Relaxed structures from a DFT study of Er on Nb's site in LiNbO3 (R3c)

They can include metastable forms and reference structures, such as a clean host or a free molecule. Learned potentials proposed many of the starting structures, and made any amorphous part.

A periodic cell (ErLi16Nb15O48, charge -2), relaxed in r2SCAN with forces of up to 0.29 eV/Å left:
80
Lattice="-5.1376 -8.8986 0 -10.2753 0 0 -5.1376 -2.9662 -9.2559" pbc="T T T"
Li -15.433 -11.828 -9.253
Li -5.138 -2.966 -9.214
Nb -17.96 -10.362 -8.557
Nb -12.87 -10.37 -8.557
Nb -15.404 -5.96 -8.556
Nb -10.273 -5.93 -8.533
O -9.371 -10.464 -7.761
O -14.648 -4.458 -7.753
O -6.804 -2.88 -7.758
O -14.544 -10.549 -7.675
O -17.274 -8.828 -7.673
O -12.169 -8.827 -7.677
O -14.425 -7.326 -7.671
O -9.299 -7.306 -7.662
O -11.956 -6.098 -7.666
O -6.824 -6.128 -7.683
O -9.574 -4.397 -7.66
O -11.838 -2.845 -7.675
Li -15.412 -8.903 -6.934
Li -10.304 -8.913 -6.911
Li -7.679 -4.473 -6.918
Li -12.835 -4.423 -6.908
Er -5.134 -2.967 -6.257
Nb -12.832 -7.398 -6.221
Nb -7.728 -7.412 -6.22
Nb -10.273 -2.983 -6.22
O -8.677 -8.801 -5.352
O -13.56 -5.881 -5.355
O -8.458 -5.919 -5.351
O -11.195 -4.366 -5.35
O -16.088 -10.324 -5.343
O -11.052 -10.123 -5.316
O -13.843 -8.768 -5.343
O -16.317 -7.6 -5.335
O -11.178 -7.515 -5.344
O -6.262 -4.509 -5.32
O -13.514 -3.161 -5.312
O -8.597 -3.11 -5.343
Li -12.846 -10.351 -4.615
Li -10.274 -5.935 -4.555
Li -5.161 -5.945 -4.612
Li -12.82 -1.491 -4.612
Nb -10.323 -8.967 -3.945
Nb -15.412 -8.896 -3.921
Nb -7.622 -4.45 -3.948
Nb -12.877 -4.372 -3.947
O -9.603 -7.36 -3.073
O -11.848 -5.8 -3.072
O -9.375 -4.645 -3.077
O -6.817 -9.08 -3.038
O -11.969 -9.047 -2.975
O -14.728 -7.357 -3.035
O -6.733 -5.835 -2.974
O -4.269 -4.614 -3.039
O -12.125 -2.916 -2.969
O -6.995 -2.895 -3.03
O -9.287 -1.363 -3.033
O -4.15 -1.394 -3.035
Li -12.817 -7.368 -2.298
Li -7.762 -7.414 -2.3
Li -10.244 -3.018 -2.298
Li -5.136 -2.968 -2.265
Nb -10.277 -5.933 -1.708
Nb -5.143 -5.938 -1.593
Nb -7.713 -1.475 -1.592
Nb -2.561 -1.479 -1.592
O -8.426 -8.84 -0.758
O -11.288 -7.28 -0.762
O -13.72 -6.084 -0.758
O -8.607 -6.138 -0.759
O -10.932 -4.385 -0.76
O -8.689 -2.878 -0.764
O -13.546 -8.854 -0.715
O -6.114 -7.303 -0.721
O -5.822 -4.388 -0.713
O -3.567 -2.847 -0.713
O -6.032 -1.66 -0.705
O -11.175 -1.641 -0.71
Li -7.725 -4.483 -0.002
Li -12.803 -4.449 -0.002

A periodic cell (ErLi16Nb15O48), relaxed in r2SCAN with forces of up to 0.20 eV/Å left:
80
Lattice="-5.1376 -8.8986 0 -10.2753 0 0 -5.1376 -2.9662 -9.2559" pbc="T T T"
Li -12.829 -7.382 -9.221
Li -7.702 -7.414 -9.227
Nb -17.726 -10.332 -8.657
Nb -15.444 -5.973 -8.576
Nb -12.838 -10.35 -8.518
Nb -10.259 -5.951 -8.535
O -14.752 -4.449 -7.778
O -11.676 -2.87 -7.787
O -6.772 -2.891 -7.761
O -17.219 -8.82 -7.664
O -14.428 -7.311 -7.674
O -9.3 -7.343 -7.669
O -11.967 -6.085 -7.694
O -6.864 -6.122 -7.703
O -9.569 -4.424 -7.652
O -14.485 -10.529 -7.631
O -12.143 -8.811 -7.624
O -8.955 -10.684 -7.236
Li -12.871 -4.344 -7.071
Li -15.379 -8.87 -6.88
Li -7.763 -4.519 -6.945
Li -10.295 -8.86 -6.775
Nb -7.725 -7.388 -6.214
Nb -12.856 -7.337 -6.246
Er -5.33 -3.059 -6.195
Nb -10.278 -2.97 -6.23
O -13.531 -2.515 -6.04
O -16.033 -10.301 -5.352
O -8.488 -5.9 -5.355
O -13.576 -5.703 -5.419
O -8.596 -3.156 -5.36
O -11.088 -10.119 -5.309
O -13.846 -8.677 -5.328
O -8.73 -8.708 -5.318
O -16.331 -7.596 -5.32
O -11.228 -7.474 -5.32
O -11.335 -4.287 -5.337
O -6.268 -4.638 -5.244
Li -7.664 -10.255 -4.663
Li -12.894 -10.33 -4.591
Li -15.409 -5.994 -4.575
Li -10.237 -5.946 -4.614
Nb -10.363 -8.962 -3.937
Nb -15.418 -8.888 -3.912
Nb -12.806 -4.576 -3.863
Nb -7.644 -4.481 -3.931
O -12.246 -2.904 -3.16
O -6.831 -9.088 -3.061
O -9.639 -7.334 -3.053
O -9.462 -4.65 -3.088
O -4.27 -4.606 -3.081
O -11.998 -9.055 -2.955
O -14.733 -7.325 -3.034
O -7.033 -2.92 -3.04
O -4.189 -1.392 -3.049
O -9.289 -1.345 -3.03
O -11.941 -5.894 -2.947
O -6.786 -5.849 -2.892
Li -12.891 -7.484 -2.272
Li -7.757 -7.487 -2.326
Li -10.31 -2.963 -2.338
Li -5.159 -2.987 -2.262
Nb -10.137 -5.903 -1.678
Nb -5.171 -5.959 -1.583
Nb -7.72 -1.493 -1.573
Nb -2.615 -1.492 -1.636
O -8.383 -8.836 -0.759
O -10.984 -4.448 -0.765
O -8.714 -2.892 -0.767
O -11.196 -1.736 -0.816
O -13.536 -8.862 -0.651
O -11.177 -7.325 -0.747
O -6.063 -7.329 -0.657
O -8.534 -6.099 -0.715
O -5.812 -4.405 -0.715
O -3.58 -2.865 -0.734
O -6.032 -1.698 -0.726
O -13.757 -6.172 -0.63
Li -10.317 -0.143 -0.036
Li -5.094 -0.055 -0.011

A periodic cell (ErLi16Nb15O48, charge +2), relaxed in r2SCAN with forces of up to 0.53 eV/Å left:
80
Lattice="-5.1376 -8.8986 0 -10.2753 0 0 -5.1376 -2.9662 -9.2559" pbc="T T T"
Nb -17.953 -10.362 -8.614
Nb -10.273 -5.885 -8.596
Nb -12.874 -10.383 -8.535
Nb -15.417 -5.94 -8.543
O -9.404 -10.523 -7.847
O -9.236 -7.254 -7.77
O -14.587 -10.552 -7.692
O -17.319 -8.845 -7.662
O -14.438 -7.344 -7.661
O -11.955 -6.197 -7.727
O -14.562 -4.497 -7.682
O -11.903 -2.861 -7.698
O -6.895 -2.924 -7.699
O -6.801 -6.101 -7.621
O -9.651 -4.395 -7.635
O -12.12 -8.947 -7.521
Li -10.191 -8.828 -7.365
Li -12.695 -4.537 -7.073
Li -15.473 -8.918 -6.957
Li -7.788 -4.475 -6.882
Er -5.165 -3.059 -6.469
Nb -12.955 -7.372 -6.279
Nb -7.75 -7.397 -6.287
Nb -10.322 -2.905 -6.274
O -8.903 -8.833 -5.494
O -16.114 -10.265 -5.385
O -8.506 -5.942 -5.36
O -13.558 -5.827 -5.378
O -11.464 -4.214 -5.384
O -13.847 -8.757 -5.328
O -16.403 -7.611 -5.323
O -11.203 -7.432 -5.348
O -6.285 -4.446 -5.318
O -8.712 -3.168 -5.325
O -3.525 -2.829 -4.959
Li -7.616 -10.109 -4.69
Li -10.306 -5.652 -4.702
Li -5.186 -5.911 -4.599
Li -7.972 -1.526 -4.481
Nb -10.304 -8.516 -4.052
O -4.65 -2.334 -4.104
Nb -7.644 -4.51 -3.965
Nb -15.43 -8.87 -3.927
Nb -12.794 -4.504 -3.825
O -11.872 -9.193 -3.24
O -4.131 -1.298 -3.227
O -6.851 -9.132 -3.056
O -9.445 -4.698 -3.076
O -4.249 -4.697 -3.055
O -7.079 -2.929 -3.054
O -9.302 -1.352 -3.056
O -14.742 -7.373 -3.03
O -11.83 -5.903 -3.048
O -6.748 -5.86 -2.991
O -9.482 -7.361 -2.939
O -12.127 -2.992 -2.891
Li -10.197 -3.004 -2.397
Li -12.839 -7.447 -2.285
Li -7.64 -7.446 -2.225
Li -5.211 -3.12 -2.233
Nb -5.145 -5.945 -1.609
Nb -10.233 -5.838 -1.575
Nb -7.704 -1.517 -1.641
Nb -2.474 -1.49 -1.555
O -8.422 -8.854 -0.794
O -13.475 -8.817 -0.848
O -11.262 -7.265 -0.777
O -13.734 -6.085 -0.761
O -5.825 -4.389 -0.756
O -8.704 -2.85 -0.751
O -3.594 -2.82 -0.784
O -6.019 -1.657 -0.768
O -6.161 -7.297 -0.71
O -8.593 -6.064 -0.665
O -10.984 -4.348 -0.694
O -11.133 -1.592 -0.632
Li -15.323 -8.802 -0.179
Li -10.286 -8.857 -0.079
Li -7.665 -4.41 -0.056
Li -2.62 -4.442 -0.03

A periodic cell (ErLi16Nb15O48, charge +4, atomic moments summing to 1.8 μB), relaxed in r2SCAN with forces of up to 0.24 eV/Å left:
80
Lattice="-5.1376 -8.8986 0 -10.2753 0 0 -5.1376 -2.9662 -9.2559" pbc="T T T"
Li -12.8 -7.455 -9.186
Nb -17.67 -10.319 -8.731
Nb -15.302 -5.944 -8.58
Nb -12.902 -10.411 -8.503
Nb -10.301 -5.865 -8.531
Li -10.402 -8.691 -8.141
O -17.295 -8.811 -7.652
O -9.233 -7.252 -7.696
O -14.654 -4.398 -7.718
O -11.868 -2.848 -7.679
O -14.586 -10.552 -7.624
O -12.232 -8.843 -7.642
O -14.461 -7.282 -7.576
O -11.926 -6.167 -7.597
O -6.809 -5.972 -7.648
O -9.609 -4.359 -7.646
O -6.733 -2.771 -7.545
O -9.294 -10.345 -7.422
Li -12.783 -4.497 -6.972
Li -15.421 -8.887 -6.853
Li -7.775 -4.312 -6.938
O -9.736 -9.581 -6.365
Nb -7.604 -7.177 -6.424
Nb -12.851 -7.469 -6.171
Er -5.126 -3.211 -6.176
Nb -10.316 -2.917 -6.235
O -8.774 -9.063 -5.519
O -11.392 -4.309 -5.356
O -16.108 -10.325 -5.299
O -13.868 -8.813 -5.299
O -16.39 -7.655 -5.331
O -8.525 -6.028 -5.265
O -13.522 -5.947 -5.281
O -6.299 -4.629 -5.293
O -13.384 -3.222 -5.345
O -8.674 -3.201 -5.328
O -11.169 -7.745 -5.237
Li -15.402 -6.048 -4.606
Li -10.359 -5.923 -4.643
Li -12.755 -1.604 -4.487
Li -8.035 -1.558 -4.452
Nb -15.494 -8.886 -3.896
Nb -7.655 -4.484 -3.928
Nb -12.853 -4.514 -3.81
Nb -10.324 -8.739 -3.727
O -4.236 -1.425 -3.26
O -7.052 -2.885 -3.103
O -11.998 -9.079 -2.962
O -6.902 -9.109 -3.041
O -14.786 -7.346 -3.041
O -11.821 -5.898 -2.997
O -9.456 -4.618 -3.043
O -4.308 -4.622 -3.043
O -9.321 -1.326 -2.97
O -9.487 -7.356 -2.922
O -6.81 -5.838 -2.886
O -12.177 -2.955 -2.944
Li -12.92 -7.404 -2.383
Li -10.302 -2.91 -2.371
Li -5.163 -2.943 -2.292
Li -7.69 -7.462 -2.184
Nb -5.203 -5.959 -1.631
Nb -10.182 -5.746 -1.635
Nb -7.762 -1.453 -1.567
Nb -2.56 -1.501 -1.582
O -11.162 -7.327 -0.751
O -3.64 -2.817 -0.759
O -8.385 -8.837 -0.709
O -13.782 -6.174 -0.656
O -8.611 -6.085 -0.662
O -8.713 -2.911 -0.727
O -11.2 -1.666 -0.694
O -6.073 -1.694 -0.717
O -13.548 -8.855 -0.611
O -6.102 -7.285 -0.596
O -5.79 -4.479 -0.595
O -11.026 -4.395 -0.641
Li -2.682 -4.425 -0.11
Li -5.075 -0.069 -0.002
Li -0.057 -0.051 -0.04

A periodic cell (ErLi16Nb15O48, charge -1, atomic moments summing to 0.9 μB), relaxed in r2SCAN with forces of up to 0.36 eV/Å left:
80
Lattice="-5.1376 -8.8986 0 -10.2753 0 0 -5.1376 -2.9662 -9.2559" pbc="T T T"
Li -15.438 -11.832 -9.252
Li -10.273 -11.838 -9.245
Li -17.97 -7.422 -9.245
Nb -17.956 -10.366 -8.566
Nb -12.877 -10.394 -8.577
Nb -15.42 -5.932 -8.553
Nb -10.273 -5.926 -8.537
O -9.373 -10.465 -7.765
O -6.795 -2.885 -7.763
O -14.543 -10.555 -7.681
O -17.286 -8.828 -7.671
O -12.172 -8.836 -7.711
O -14.442 -7.338 -7.674
O -9.283 -7.301 -7.669
O -6.815 -6.121 -7.668
O -14.642 -4.454 -7.726
O -9.571 -4.396 -7.668
O -11.835 -2.845 -7.681
O -11.942 -6.121 -7.647
Li -10.283 -8.88 -6.996
Li -15.448 -8.928 -6.945
Li -7.69 -4.468 -6.919
Li -12.811 -4.427 -6.905
Nb -12.922 -7.438 -6.283
Er -5.121 -2.973 -6.287
Nb -7.734 -7.425 -6.216
Nb -10.272 -2.986 -6.225
O -11.122 -10.048 -5.352
O -13.867 -8.792 -5.356
O -11.185 -7.688 -5.375
O -13.517 -5.926 -5.353
O -11.195 -4.381 -5.363
O -8.592 -3.114 -5.354
O -16.094 -10.333 -5.344
O -8.693 -8.815 -5.34
O -16.322 -7.607 -5.337
O -8.457 -5.922 -5.348
O -6.243 -4.49 -5.321
O -13.527 -3.179 -5.316
Li -12.9 -10.355 -4.585
Li -10.264 -5.913 -4.551
Li -5.157 -5.948 -4.607
Li -12.822 -1.502 -4.641
Nb -7.616 -4.449 -3.96
Nb -15.434 -8.901 -3.917
Nb -12.863 -4.376 -3.95
Nb -10.259 -8.898 -3.843
O -9.56 -7.344 -3.063
O -11.816 -5.823 -3.102
O -9.371 -4.643 -3.071
O -6.992 -2.873 -3.058
O -4.171 -1.432 -3.056
O -6.838 -9.094 -3.043
O -11.938 -9.039 -2.963
O -14.735 -7.363 -3.048
O -6.727 -5.82 -2.977
O -4.25 -4.631 -3.048
O -12.116 -2.925 -2.967
O -9.284 -1.354 -3.032
Li -12.821 -7.364 -2.313
Li -7.719 -7.4 -2.281
Li -10.225 -2.999 -2.325
Li -5.137 -3.002 -2.26
Nb -10.29 -5.884 -1.675
Nb -5.132 -5.94 -1.603
Nb -7.713 -1.48 -1.591
Nb -2.555 -1.494 -1.593
O -8.434 -8.848 -0.775
O -11.277 -7.273 -0.766
O -13.711 -6.091 -0.765
O -8.614 -6.134 -0.765
O -8.698 -2.877 -0.756
O -13.543 -8.853 -0.721
O -6.121 -7.307 -0.739
O -10.961 -4.369 -0.744
O -5.81 -4.386 -0.725
O -3.563 -2.85 -0.72
O -6.038 -1.667 -0.7
O -11.17 -1.637 -0.699
Li -7.706 -4.49 -0.044

A periodic cell (ErLi16Nb15O48, charge +1, atomic moments summing to 0.8 μB), relaxed in r2SCAN with forces of up to 0.40 eV/Å left:
80
Lattice="-5.1376 -8.8986 0 -10.2753 0 0 -5.1376 -2.9662 -9.2559" pbc="T T T"
Li -10.195 -3.076 -9.251
Li -12.812 -7.386 -9.216
Li -7.695 -7.412 -9.222
Nb -17.626 -10.327 -8.749
Nb -15.43 -5.958 -8.56
Nb -12.86 -10.348 -8.526
Nb -10.249 -5.973 -8.541
O -6.822 -2.914 -7.753
O -17.245 -8.853 -7.656
O -14.433 -7.303 -7.654
O -9.29 -7.346 -7.657
O -11.959 -6.139 -7.702
O -6.85 -6.132 -7.689
O -14.729 -4.426 -7.737
O -9.601 -4.423 -7.653
O -11.751 -2.884 -7.742
O -14.521 -10.541 -7.647
O -12.167 -8.833 -7.61
O -9.073 -10.605 -7.325
Li -12.808 -4.471 -7.168
Li -7.805 -4.539 -6.96
Li -15.385 -8.879 -6.864
Li -10.363 -8.774 -6.751
Nb -7.715 -7.393 -6.209
Nb -12.867 -7.346 -6.231
Er -5.416 -3.066 -6.219
Nb -10.269 -2.966 -6.222
O -13.622 -2.19 -6.193
O -13.566 -5.707 -5.406
O -11.384 -4.261 -5.353
O -8.588 -3.162 -5.361
O -16.044 -10.308 -5.339
O -11.055 -10.125 -5.302
O -13.843 -8.701 -5.319
O -8.715 -8.72 -5.304
O -16.322 -7.609 -5.32
O -11.228 -7.488 -5.318
O -8.479 -5.903 -5.348
O -6.262 -4.648 -5.232
Li -12.879 -10.338 -4.585
Li -7.593 -10.185 -4.551
Li -15.389 -6.003 -4.576
Li -10.239 -5.956 -4.635
Nb -10.348 -8.961 -3.919
Nb -15.399 -8.891 -3.905
Nb -7.625 -4.495 -3.914
Nb -12.79 -4.593 -3.836
O -12.242 -2.903 -3.155
O -9.626 -7.329 -3.058
O -9.463 -4.625 -3.094
O -4.259 -4.611 -3.081
O -6.811 -9.095 -3.045
O -14.73 -7.323 -3.034
O -7.029 -2.925 -3.035
O -4.167 -1.398 -3.047
O -9.276 -1.344 -3.013
O -11.985 -9.064 -2.948
O -11.911 -5.909 -2.931
O -6.779 -5.859 -2.878
Li -12.899 -7.485 -2.335
Li -7.752 -7.501 -2.337
Li -5.148 -2.998 -2.267
Li -10.305 -2.931 -2.34
Nb -10.096 -5.849 -1.712
Nb -5.153 -5.975 -1.566
Nb -7.71 -1.498 -1.569
Nb -2.605 -1.501 -1.624
O -8.376 -8.837 -0.766
O -11.105 -7.353 -0.76
O -11.184 -1.743 -0.797
O -13.72 -6.178 -0.658
O -8.523 -6.097 -0.714
O -10.968 -4.464 -0.737
O -5.797 -4.411 -0.719
O -8.71 -2.886 -0.745
O -3.568 -2.873 -0.722
O -6.028 -1.707 -0.718
O -13.514 -8.858 -0.63
O -6.044 -7.328 -0.618
Li -10.307 -0.141 -0.065

A periodic cell (ErLi16Nb15O48, charge +3, atomic moments summing to 0.8 μB), relaxed in r2SCAN with forces of up to 0.61 eV/Å left:
80
Lattice="-5.1376 -8.8986 0 -10.2753 0 0 -5.1376 -2.9662 -9.2559" pbc="T T T"
Nb -17.949 -10.357 -8.596
Nb -10.287 -5.894 -8.607
Nb -12.878 -10.377 -8.536
Nb -15.388 -5.917 -8.544
O -9.42 -10.484 -7.855
O -14.592 -10.567 -7.69
O -17.308 -8.826 -7.657
O -14.43 -7.332 -7.666
O -9.216 -7.222 -7.75
O -11.954 -6.211 -7.723
O -14.566 -4.457 -7.683
O -9.685 -4.383 -7.66
O -6.907 -2.93 -7.688
O -6.764 -6.053 -7.579
O -11.943 -2.842 -7.646
O -12.122 -8.965 -7.512
Li -10.193 -8.779 -7.341
Li -12.699 -4.553 -7.042
Li -15.45 -8.919 -6.931
Li -7.862 -4.451 -6.945
Er -5.148 -2.966 -6.517
Nb -12.955 -7.388 -6.281
Nb -7.711 -7.399 -6.289
Nb -10.311 -2.91 -6.263
O -8.879 -8.802 -5.475
O -16.114 -10.277 -5.376
O -8.44 -5.884 -5.365
O -13.543 -5.845 -5.379
O -11.446 -4.237 -5.367
O -13.861 -8.764 -5.331
O -16.384 -7.612 -5.311
O -11.191 -7.458 -5.348
O -6.215 -4.545 -5.317
O -8.684 -3.184 -5.34
O -3.533 -2.847 -4.959
Li -7.615 -10.126 -4.676
Li -10.324 -5.708 -4.738
Li -15.379 -5.997 -4.563
Li -7.947 -1.525 -4.519
O -4.632 -2.357 -4.162
Nb -10.301 -8.527 -4.025
Nb -15.431 -8.898 -3.914
Nb -7.796 -4.548 -3.863
Nb -12.783 -4.515 -3.821
O -4.153 -1.352 -3.267
O -11.884 -9.207 -3.241
O -6.862 -9.143 -3.057
O -4.266 -4.718 -3.086
O -7.043 -2.974 -3.121
O -9.298 -1.377 -3.055
O -14.758 -7.392 -3.021
O -11.835 -5.908 -3.018
O -6.791 -5.857 -2.974
O -9.498 -4.665 -3.041
O -9.499 -7.326 -2.946
O -12.136 -2.997 -2.895
Li -12.865 -7.46 -2.307
Li -5.184 -3.104 -2.265
Li -10.237 -2.968 -2.334
Li -7.659 -7.484 -2.224
Nb -7.697 -1.505 -1.663
Nb -5.141 -5.942 -1.603
Nb -2.479 -1.495 -1.556
Nb -10.292 -5.878 -1.52
O -8.428 -8.857 -0.803
O -13.469 -8.842 -0.828
O -13.736 -6.09 -0.758
O -5.831 -4.397 -0.753
O -8.704 -2.852 -0.766
O -3.596 -2.827 -0.787
O -6.021 -1.667 -0.787
O -11.273 -7.311 -0.747
O -6.177 -7.295 -0.714
O -8.627 -6.065 -0.657
O -11.001 -4.364 -0.666
O -11.136 -1.606 -0.64
Li -15.332 -8.807 -0.197
Li -10.265 -8.903 -0.067
Li -7.676 -4.405 -0.043
Li -2.635 -4.421 -0.041

A periodic cell (ErLi16Nb15O48, charge +1, atomic moments summing to 0.8 μB), relaxed in r2SCAN with forces of up to 0.18 eV/Å left:
80
Lattice="-5.1376 -8.8986 0 -10.2753 0 0 -5.1376 -2.9662 -9.2559" pbc="T T T"
Li -12.772 -7.402 -9.246
Li -7.725 -7.432 -9.245
Nb -17.993 -10.35 -8.587
Nb -15.37 -6.061 -8.632
Nb -10.238 -5.922 -8.568
Nb -12.894 -10.363 -8.51
O -14.41 -4.611 -7.892
O -9.402 -10.567 -7.789
O -17.313 -8.819 -7.675
O -14.385 -7.387 -7.683
O -9.228 -7.283 -7.693
O -11.909 -6.233 -7.676
O -6.983 -2.959 -7.7
O -11.888 -2.829 -7.688
O -14.593 -10.519 -7.648
O -6.719 -6.057 -7.633
O -9.682 -4.386 -7.628
O -12.106 -8.929 -7.546
Li -10.191 -8.865 -7.108
Li -12.637 -4.559 -7.128
Li -15.451 -8.881 -6.919
Li -7.878 -4.518 -6.868
Er -5.24 -3.368 -6.674
Nb -12.851 -7.413 -6.217
Nb -7.704 -7.388 -6.235
Nb -10.336 -2.884 -6.243
O -8.496 -5.903 -5.384
O -13.556 -5.81 -5.395
O -11.494 -4.212 -5.396
O -16.15 -10.269 -5.337
O -13.843 -8.777 -5.336
O -8.715 -8.734 -5.322
O -11.187 -7.655 -5.309
O -16.313 -7.583 -5.333
O -6.306 -4.534 -5.296
O -8.713 -3.143 -5.322
O -3.933 -2.473 -5.089
O -5.138 -1.868 -5.031
Li -10.283 -5.855 -4.644
Li -5.162 -5.933 -4.583
Li -7.903 -1.507 -4.491
Li -7.618 -10.197 -4.449
Nb -15.404 -8.851 -3.914
Nb -7.657 -4.482 -3.946
Nb -10.186 -8.786 -3.836
Nb -12.802 -4.538 -3.849
O -11.912 -9.156 -3.147
O -9.464 -4.692 -3.096
O -4.28 -4.599 -3.108
O -12.225 -2.909 -3.051
O -7.018 -2.891 -3.101
O -9.287 -1.344 -3.056
O -6.785 -9.071 -2.996
O -14.718 -7.326 -3.035
O -9.504 -7.306 -2.97
O -11.876 -5.889 -3.032
O -6.762 -5.837 -2.955
O -4.13 -1.231 -2.856
Li -10.265 -2.974 -2.407
Li -12.822 -7.484 -2.275
Li -5.122 -2.936 -2.342
Li -7.652 -7.429 -2.219
Nb -10.203 -5.887 -1.596
Nb -5.154 -5.915 -1.608
Nb -7.689 -1.535 -1.638
Nb -2.544 -1.456 -1.538
O -8.67 -2.956 -0.861
O -13.465 -8.833 -0.828
O -11.251 -7.264 -0.771
O -13.733 -6.082 -0.758
O -11.012 -4.373 -0.773
O -8.392 -8.796 -0.72
O -6.135 -7.26 -0.688
O -8.581 -6.06 -0.66
O -5.801 -4.363 -0.743
O -3.524 -2.844 -0.679
O -6.033 -1.676 -0.714
O -11.114 -1.643 -0.721
Li -15.331 -8.847 -0.36
Li -10.316 -8.875 -0.027

A periodic cell (ErLi16Nb15O48), relaxed in r2SCAN with forces of up to 0.35 eV/Å left:
80
Lattice="-5.1376 -8.8986 0 -10.2753 0 0 -5.1376 -2.9662 -9.2559" pbc="T T T"
Li -7.836 -7.479 -9.211
Li -12.865 -7.414 -9.214
Li -10.208 -2.997 -9.21
Nb -15.555 -6.095 -8.781
Nb -17.759 -10.428 -8.71
Nb -12.849 -10.362 -8.497
Nb -10.294 -5.898 -8.523
O -19.534 -11.305 -7.933
O -14.381 -3.93 -7.842
O -17.372 -8.897 -7.669
O -12.192 -8.771 -7.659
O -9.303 -7.292 -7.668
O -14.428 -7.131 -7.657
O -6.82 -6.096 -7.663
O -9.561 -4.382 -7.658
O -11.749 -2.862 -7.68
O -6.821 -2.855 -7.658
O -14.533 -10.517 -7.635
O -11.956 -6.046 -7.634
Li -7.717 -4.462 -6.951
Li -15.422 -8.875 -6.896
Li -10.424 -8.688 -6.788
Li -12.749 -4.342 -6.829
Nb -7.745 -7.401 -6.219
Nb -12.871 -7.333 -6.207
Nb -10.243 -2.961 -6.199
Er -5.201 -3.02 -6.103
O -11.044 -10.087 -5.379
O -8.709 -8.81 -5.393
O -13.871 -8.718 -5.364
O -16.338 -7.622 -5.356
O -16.085 -10.323 -5.334
O -11.194 -7.493 -5.336
O -8.49 -5.931 -5.314
O -13.574 -5.821 -5.323
O -6.235 -4.633 -5.285
O -11.208 -4.325 -5.316
O -8.555 -3.14 -5.341
O -13.543 -3.123 -5.219
Li -12.878 -10.315 -4.662
Li -10.327 -5.906 -4.676
Li -17.942 -10.354 -4.632
Li -15.401 -6.02 -4.576
Nb -10.32 -8.989 -3.984
Nb -7.608 -4.481 -3.963
Nb -15.425 -8.89 -3.924
Nb -12.879 -4.348 -3.897
O -9.538 -7.369 -3.06
O -6.966 -2.912 -3.071
O -9.261 -1.359 -3.083
O -11.948 -9.066 -3.049
O -6.821 -9.092 -3.033
O -14.771 -7.34 -3.032
O -11.851 -5.821 -3.026
O -9.395 -4.611 -3.027
O -4.249 -4.627 -2.959
O -4.15 -1.384 -3.028
O -6.776 -5.837 -2.916
O -12.097 -2.921 -2.912
Li -10.22 -2.935 -2.465
Li -12.867 -7.429 -2.414
Li -7.679 -7.467 -2.244
Li -5.13 -2.983 -2.22
Nb -10.17 -5.991 -1.844
Nb -5.18 -5.921 -1.568
Nb -7.682 -1.508 -1.646
Nb -2.605 -1.474 -1.595
O -13.45 -8.806 -0.919
O -8.737 -2.839 -0.76
O -8.398 -8.828 -0.726
O -11.211 -7.341 -0.75
O -6.151 -7.301 -0.692
O -8.642 -6.101 -0.709
O -11.032 -4.457 -0.674
O -5.845 -4.378 -0.687
O -3.572 -2.846 -0.707
O -6.017 -1.67 -0.726
O -11.174 -1.622 -0.692
O -13.818 -6.174 -0.604
Li -15.413 -8.901 -0.193

A periodic cell (ErLi16Nb15O48), relaxed in r2SCAN with forces of up to 0.36 eV/Å left:
80
Lattice="-5.1376 -8.8986 0 -10.2753 0 0 -5.1376 -2.9662 -9.2559" pbc="T T T"
Li -17.973 -7.439 -9.252
Li -12.799 -7.406 -9.242
Nb -17.993 -10.341 -8.608
Nb -15.372 -6.023 -8.614
Nb -10.238 -5.935 -8.573
Nb -12.865 -10.37 -8.5
O -14.417 -4.582 -7.87
O -9.413 -10.557 -7.846
O -14.586 -10.51 -7.658
O -17.312 -8.816 -7.689
O -14.396 -7.376 -7.681
O -9.251 -7.3 -7.688
O -11.912 -6.206 -7.67
O -11.87 -2.824 -7.729
O -12.112 -8.894 -7.57
O -6.741 -6.063 -7.65
O -9.669 -4.393 -7.632
O -6.937 -2.914 -7.639
Li -12.636 -4.527 -7.142
Li -10.193 -8.912 -7.039
Li -15.447 -8.877 -6.932
Li -7.835 -4.494 -6.87
Er -5.159 -3.305 -6.555
Nb -10.33 -2.884 -6.266
Nb -12.859 -7.397 -6.215
Nb -7.702 -7.376 -6.241
O -16.129 -10.258 -5.356
O -8.524 -5.899 -5.394
O -13.573 -5.807 -5.394
O -11.512 -4.179 -5.417
O -13.837 -8.774 -5.332
O -8.673 -8.717 -5.319
O -11.198 -7.675 -5.316
O -16.31 -7.578 -5.336
O -6.307 -4.565 -5.312
O -8.711 -3.154 -5.334
O -3.757 -2.567 -5.069
O -5.104 -1.85 -4.972
Li -10.316 -5.876 -4.62
Li -5.163 -5.95 -4.571
Li -7.614 -10.204 -4.52
Li -7.9 -1.531 -4.488
Nb -7.66 -4.506 -3.969
Nb -15.409 -8.859 -3.916
Nb -10.197 -8.891 -3.872
Nb -12.861 -4.438 -3.872
O -11.937 -9.184 -3.153
O -11.919 -5.809 -3.067
O -9.467 -4.703 -3.117
O -4.315 -4.607 -3.081
O -7.062 -2.923 -3.087
O -9.302 -1.36 -3.059
O -6.79 -9.076 -3
O -9.552 -7.354 -2.997
O -14.728 -7.329 -3.036
O -6.777 -5.855 -2.956
O -12.177 -2.907 -2.987
O -4.116 -1.234 -2.792
Li -10.25 -3.001 -2.376
Li -5.142 -2.917 -2.447
Li -12.816 -7.461 -2.303
Li -7.695 -7.445 -2.235
Nb -10.213 -5.901 -1.633
Nb -5.162 -5.911 -1.606
Nb -7.701 -1.534 -1.63
Nb -2.531 -1.461 -1.519
O -13.484 -8.832 -0.837
O -11.284 -7.271 -0.812
O -13.738 -6.07 -0.771
O -10.982 -4.379 -0.763
O -8.674 -2.954 -0.848
O -8.377 -8.804 -0.688
O -6.141 -7.266 -0.685
O -8.604 -6.075 -0.678
O -5.821 -4.368 -0.735
O -3.505 -2.85 -0.656
O -6.041 -1.674 -0.719
O -11.096 -1.622 -0.699
Li -15.316 -8.839 -0.246
Li -10.317 -8.862 -0.048
